Computed values

rhombohedral ZrSiC2 (space group R3m) by SevenNet-l3i5 (machine-learned potential) → elastic stiffness coefficient c44 27.21 GPa, Poisson's ratio (Hill) 0.348, longitudinal wave speed c_L in a polycrystal 7.148 km s⁻¹, S-wave velocity of the polycrystalline material 3.449 km s⁻¹, θ_D from elastic constants 480.0 K
B20 manganese monosilicide by WC → density of electronic states g(E) within roughly 0.2 eV on either side of the Fermi level 0.675 states/eV per atom, spin polarisation near the Fermi level -35.73 %, highest spin magnetic moment among all atomic sites 0.942 Bohr magnetons; vs observed: ordered moment = 0.4 μB (B20, for Mn, approximate, helical ordered state)
L10 PdPt (space group P4/mmm), (101) slab, thickness t = 4.6 Å by PET-MAD-S 1.6 (machine-learned potential) → surface formation energy 1.70 J m-2
monoclinic VMoGe4 (space group P2_1/m), (010) slab, thickness t = 3.4 Å by PET-OMat-S (machine-learned potential) → surface formation energy 1.41 J m-2
hexagonal InGaO3 (space group P6_3/mmc) by PBEsol → computed direct gap E_g,dir 1.808 eV; vs observed: InGaO3 (β-Ga2O3 type, C2/m): band gap = 3.3 eV (approximate)
ZnSe (zinc(II) selenide), (110) slab, ≈10 Å thick, Se → O substitution at the outermost Se sites by revPBE → ionization potential (IP) 4.99 eV
HfTaNbC3 (space group Imm2), (010) surface, 4.5 Å film by PBE → E_vac − E_F 3.37 eV
MnZnTe2 (space group R3m) by HSEsol (remark: not the ground state; doubtful: the step to a band edge, which was taken from another method's bands, may not hold here) → computed maximum gap around the Fermi energy 1.267 eV, computed HOMO-LUMO energy gap ΔE_HL 1.267 eV; vs observed: MnZnTe2 (alloy, F-43m): optical gap = 2.0 eV (UV-vis-NIR absorption edge)
orthorhombic CoNiGeSi (space group Pmm2), (110) slab, thickness t = 4.4 Å by r2SCAN → E_vac − E_F 4.91 eV
Na2Zn (space group I4/mcm), (101) surface, 6.7 Å film by PBE+D3(BJ) → E_vac − E_F 2.94 eV
Zintl phase sodium thallide by PBEsol → density of electronic states g(E) within roughly 0.4 eV on either side of the Fermi level 0.352 states/eV per atom
monoclinic ZrSnHf2Si2O12 (space group C2) by LDA → ΔH_f -3.03 eV per atom
rhombohedral Ga3AlP3As (space group R3m), (11-20) slab, thickness t = 7.8 Å by PBEsol → conduction band minimum below the vacuum level 4.26 eV
SrAgAs (space group P63/mmc), (11-20) surface, 8.9 Å film by LDA → ionization potential (IP) 3.92 eV
orthorhombic TaW (space group Cmmm), (100) slab, thickness t = 9.7 Å by PBEsol → density of electronic states g(E) within roughly 0.2 eV on either side of the Fermi level 1.212 states/eV per atom
monoclinic SiGeN2O (space group P2_1) by B3LYP → computed VBM–CBM gap 5.71 eV
monoclinic Ag5CuSn2 (space group Pm), Au substitutional on Ag (site 2 of 5), ε_biaxial = +0.8%, strain plane (001) in the ordered-cell basis, Au doping level 10% by PBEsol → density of electronic states g(E) within roughly 0.4 eV on either side of the Fermi level 0.265 states/eV per atom
orthorhombic LaAlO3 (LAO) (space group Cmcm), neutral Al monovacancy (site 1 of 2), supercell of 30 atoms by HSE06@PBE → computed maximum gap around the Fermi energy 3.752 eV, computed HOMO-LUMO energy gap ΔE_HL 1.421 eV, total magnetization of the cell 3 Bohr magnetons, highest spin magnetic moment among all atomic sites 0.446 Bohr magnetons; vs observed: undoped LaAlO3 (amorphous): band gap = 5.6 eV
1T-tin(IV) selenide, nanosheet, 3 monolayers by r2SCAN+D3(BJ) → ionization potential (IP) 6.22 eV
rhombohedral NiO (nickel(II) oxide) (space group R-3m), neutral interstitial O, 28-atom host supercell, Ni-rich regime by PBE → formation energy E_f 3.04 eV
orthorhombic ordered Hf0.75Zr0.25O2 (space group Amm2) by PBEsol → lattice parameter a 3.572 Å, b 7.142 Å, cell length c 10.34 Å
CuPt-ordered Ga2PAs (space group R3m), (11-20) surface, 3.9 Å film by HSE06@PBE → computed direct gap E_g,dir 2.628 eV; vs observed: GaP0.5As0.5 (alloy, F-43m): smallest direct gap = 2.04 eV (polycrystal, 1e+17 carriers per cm³, 300 K, electroreflectance)
trigonal WMoSSe3 (space group P3m1), neutral Se monovacancy (site 3 of 3), 24-site supercell, all Δμ = 0 relative to the elemental phases by r2SCAN+rVV10 (remark: doubtful: it includes the strain energy of another functional's geometry) → formation energy E_f 3.04 eV
W5Mo2 (space group C2/m), (001) surface, 15.8 Å film by PBE → surface formation energy 3.36 J m-2